Simulation summary

According to PET-OMat-S (machine-learned potential), zinc blende indium monoantimonide has a volume per atom of 36.5 Å³ per atom. Experimentally, it has a volume of 33.85 Å³/atom (diffraction). According to PET-OMat-S+D3(BJ) (machine-learned potential), a 2D form of aluminium trichloride (C2/m, monoclinic) (2 layers) has a cleaving energy of 0.19 J/m^2. According to PET-OMAD-S (machine-learned potential), SeTe₅Zn₆ (P-4m2, tetragonal) has an elastic tensor component C44 of 31.38 GPa and a highest Γ-point phonon frequency of the simulation cell of 211.2 cm⁻¹. At the PBEsol level, the (101) face of copper monoxide (P4₂/mmc, tetragonal) (15.1 Å film) shows a calculated E_gap of 0.00 eV. At the HSE06 level, a neutral native Al interstitial in AlGaInP₃ (P3m1, trigonal) (24-atom cell) shows a calculated largest eigenvalue gap in the neighborhood of the Fermi level of 1.034 eV and a calculated energy of the lowest unoccupied state relative to the highest occupied state of 0.000 eV. At the LDA level, a sheet of SnGeSe2 (Pmc21) (4 layers) (remark: doubtful) shows a conduction band minimum below the vacuum level of 4.75 eV. At the MS2 level, the (11-20) surface of Sn2SSe (R-3m) (8.3 Å film) shows a conduction band minimum below the vacuum level of 3.81 eV. According to r²SCAN, the (100) surface of LaRhSi3 (I4mm) (8.5 Å film) has a workfunction of 3.96 eV. At the PBE level, the (110) surface of η-AuSn4 (Ccce) (8.7 Å film) shows a workfunction of 4.11 eV. According to PBEsol, CsRbPtCl6 (F-43m) (remark: doubtful: it includes the strain energy of another functional's geometry) has a Rb₂PtCl₆–Cs₂PtCl₆ mixing energy (Fm-3m endmembers as reference) of 2.161 meV per atom. According to PET-OMat-S (machine-learned potential), the (110) face of chalcopyrite copper indium selenide (6.1 Å film) has a surface energy of 0.31 J/m^2. At the HSE06@PBE level, the (10-10) surface of wurtzite AlN (P63mc) (8.1 Å film) shows a calculated E_gap of 3.77 eV. As measured, bulk AlN (adamantine, P63mc) has a band gap of 6.2 eV (300 K). At the HSE06@PBE level, the (100) face of B₄C₄CaPb (I422, tetragonal) (8.1 Å film) shows a calculated Eg^dir of 1.139 eV. At the WC level, a 2D form of PtSe₄Sn (P2/m, monoclinic) (2 layers) shows an IP of 5.26 eV. At the PBEsol level, the (001) face of Hf₂MgO₅ (Cmcm, orthorhombic) (15.5 Å film) shows a surface energy of 1.84 J/m^2. According to PBEsol, I₄Li₃Na (Pm-3m, cubic) (remark: doubtful) has a mh* (harmonic average over directions) of 0.668 m_0. According to rev-vdW-DF2, the (11-20) face of N₂RuZr (R-3m, rhombohedral) (8.2 Å film) has a workfunction of 4.33 eV. According to PBE+D3(BJ), the (010) surface of GaAl3As3Sb (Cm) (10.2 Å film) has an IP of 4.95 eV. At the r²SCAN level, Si₅Sn₃ (Pm, monoclinic) shows a calculated energy of the lowest unoccupied state relative to the highest occupied state of 0.000 eV. According to r²SCAN, the (010) face of B33 NiZr (Cmcm, orthorhombic) (4.9 Å film) has a surface energy of 1.63 J/m^2. At the PBEsol level, a neutral vacant Hf site in Co₇Ge₆Hf₄ (Im-3m, cubic) (34-atom cell) shows a N(E) within ~0.4 eV of EF of 0.493 states/eV per atom. According to MS2, the (010) face of As₂GaIn₃P₂ (Cm, monoclinic) (4.2 Å film) has a conduction band minimum below the vacuum level of 3.63 eV. According to PBEsol, the (11-20) surface of PdAu (P-6m2) (5.6 Å film) (remark: doubtful) has a N(E) within ~0.2 eV of EF of 0.967 states/eV per atom. At the EAM (force field) level, the (100) face of Co₄Fe (C2/m, monoclinic) (7.1 Å film) shows a surface energy of 2.19 J/m^2.